When trigonal TiV3C2P2 [P3m1, No. 156] is calculated with DFT (LDA), the near-Fermi-level density of states (DOS, window half-width ≈ 0.2 eV) is 0.370 states/eV per atom.
We ran DFT-r2SCAN on hexagonal SrZn2 [P6_3/mmc, No. 194] and found that its volume is 22.2 Å3/atom. When SrZn2 (Imma) is measured, the volume is 24.28 Å³/atom (diffraction).
When a neutral Ca-site vacancy (V_{Ca}) in tetragonal Ca2RhN2 [I4/mmm, No. 139] (25-atom simulation cell) is calculated with PBEsol+DMFT, the highest long-lived on-site d-electron moment in the paramagnetic (PM) phase is 0.251 μ_B and the largest instantaneous d-shell magnetic moment is 1.272 μ_B.
We ran r2SCAN+SOC on a neutral Si-site vacancy (V_{Si}) (site 2 of 7) in triclinic Si7C4Ge3 [P1, No. 1] (28-atom host supercell, chemical potentials taken from the elemental phases) and found that its defect formation energy is 1.17 eV.
When orthorhombic CsRbTe3 [Cmc2_1, No. 36] is calculated with DFT-HSE06, the volume is 45.0 Å3/atom.
When a (10-10) film of Cu2Al (about 11 Å thick ({211} on the underlying cubic axes), with Pt for the outermost Al) is calculated with DFT-HSE06, the theoretical E_gap is 0.00 eV.
When a (010)-oriented surface of orthorhombic Zr5CN4 [Immm, No. 71] (4.6-Å-thick slab) is calculated with DFT-PBEsol, the surface energy γ is 1.73 J/m^2.
When cubic Ti4Ag4Cu4AlGa3 [P-43m, No. 215] is calculated with PET-OMAD-S (machine-learned potential), the bulk elastic modulus is 125 GPa.
We ran MACE-MPA-0 (machine-learned potential) on monoclinic Pb4ZnSn3Se4Te4 [C2/m, No. 12] and found that its bulk elastic modulus is 35 GPa.
When a (100) film of Rb2NiSb2 (~7 Å thick, indexed on the ordered crystal's axes, outermost Sb replaced by As) is calculated with DFT-PBEsol, the theoretical E_gap is 0.69 eV.
When an Ag atom occupying a Tl lattice site (Ag_{Tl}) (site 2 of 2) in orthorhombic AuTlSb [Pna2_1, No. 33] (1-in-8 replacement) is calculated with AM05, the near-Fermi-level density of states (DOS, window half-width ≈ 0.4 eV) is 0.332 states/eV per atom.
When monoclinic Hf3Ti2S4Se6 [Cm, No. 8] is calculated with rVV10, the formation energy from the elements is -1.34 eV per atom.